* Cu₂AuTaTe₄ (space group P3̄m1): r²SCAN+rVV10 net moment 0.00 μB/atom
* Si₂BAsO₈ (space group P4̄): r2SCAN electronic permittivity 2.56, lowest optical vibration at Γ 65 cm⁻¹, highest vibration at Γ, with the longitudinal shift 1181 cm⁻¹
* MgMnGe₂O₆ (space group R3): r²SCAN+U density 5.48 g/cm³
* Sr₁₆Ni₁₃H₄₈ (space group Fm3̄m): PBEsol density 4.75 g/cm³, energy above competing phases 1 meV/atom, states at Fermi level 0.20 per eV per atom
* LaSbS₄ (space group I4₁/a): HSE06 net moment 0.00 μB/atom
* YAgMgTe₃ (space group R3m), temperature: 600, bands: hse06, carriers: electrons, doping: 19: phonons at Γ and the response to a field (r²SCAN) static permittivity, as AMSET was given it 12.3, polar phonon's effective energy 23 meV
* BaLuYTiO6 (space group Pc): r2SCAN net moment 0.00 μB/atom
* Ba2Re2O9 (space group P212121), (101) surface: PBEsol surface energy 0.24 J/m2
* Hf₅Mo₃O (space group P4/mmm): PBEsol density 13.09 g/cm³, energy above competing phases 143 meV/atom, states at Fermi level 1.23 per eV per atom
* beta-GaS: r²SCAN+rVV10 density 3.93 g/cm³, energy above competing phases -91 meV/atom, cohesive energy 3.83 eV/atom; vs observed: density = 3.75 g/cm³ (hexagonal)
* SrIr₂O₄ (space group P2₁/m): HSE06 calculated least direct gap 3.30 eV
* Al₄O₃(AsO₄)₂ (space group R32): r²SCAN+D4 bulk modulus 111 GPa
* OsSi (space group P2₁3): a learned potential, at 300 K with vibrations, on a structure that the potential relaxed and DFT didn't volume at 300 K with vibrations by a learned potential 13.39 Å³ per atom; vs observed: volume = 13.22 Å³/atom (diffraction)
* CuSiB₆ (space group Cmce): HSE06 energy of formation 0.01 eV/atom
* Cd₂InSbS₂ (space group Imm2), (132) surface: r2SCAN surface energy 0.40 J/m2
* Gd₂O₃ (space group Pnma): r2SCAN energy of formation -3.62 eV/atom; vs observed: Gd2O3 (Ia-3): formation enthalpy = -1819.6 kJ/mol, or -3.7718 eV/atom (298.15 K)
* TiV10RuSi4 (space group I-42m): r2SCAN calculated band gap 0.00 eV
* Pb₃SbTe₂ (space group P3̄m1): r²SCAN+rVV10 calculated band gap 0.00 eV
* LiCa₅BiS₂F₁₀ (space group I4mm): r²SCAN+rVV10 density 3.93 g/cm³, energy above competing phases 33 meV/atom, cohesive energy 5.12 eV/atom
* Mg₅OS₄ (space group P3m1): r²SCAN+rVV10 shear modulus 42 GPa, Young's modulus 108 GPa
* SOF₂ (space group Pmn2₁): a learned potential, on a structure that the potential relaxed and DFT didn't volume by a learned potential, on a structure that it relaxed and DFT didn't 16.16 Å³ per atom, formation energy by a learned potential, on a structure that it relaxed and DFT didn't -1.631 eV per atom, energy above rivals by a learned potential, on a structure that it relaxed and DFT didn't 6 meV per atom
* Hf4CN3 (space group Pmmm): PBEsol shear modulus 182 GPa, Young's modulus 447 GPa
* CsSbTe₄ (space group C2/c): r²SCAN+rVV10 net moment 0.00 μB/atom
* BaIn₂O₄ (space group P2₁/c): r²SCAN+rVV10 shear modulus 49 GPa, Young's modulus 130 GPa
* Na₃MgP (space group P4/nmm): r2SCAN density 1.48 g/cm³, energy above competing phases 17 meV/atom, cohesive energy 2.11 eV/atom, states at Fermi level 0.19 per eV per atom
* NaSnN (space group R3m): r²SCAN+rVV10 density 4.98 g/cm³, energy above competing phases 13 meV/atom, cohesive energy 3.35 eV/atom
* Li₄Fe₂Cr₃V₃O₁₆ (space group Cm): r²SCAN+U largest atomic moment 3.92 μB, magnetisation 0.04 T, lead of parallel spins over the best other order -40 meV per magnetic atom
* MnSeO₃ (space group Pnma): r²SCAN+U shear modulus 43 GPa, Young's modulus 111 GPa
* CrNbVO₆ (space group P312), wavelength: 193: HSE06 refractive index at 193 nm on HSE06's bands 2.16, birefringence at 193 nm on HSE06's bands 0.197
* Mg2AlTaN4 (space group Pmn21): r2SCAN net moment 0.00 μB/atom
* CdSn₂O₅ (space group Cmcm): r²SCAN+rVV10 density 6.39 g/cm³, energy above competing phases 104 meV/atom, cohesive energy 4.51 eV/atom
* Er₂PdH₆ (space group I4/mmm): r2SCAN density 9.02 g/cm³, states at Fermi level 0.155 per eV per atom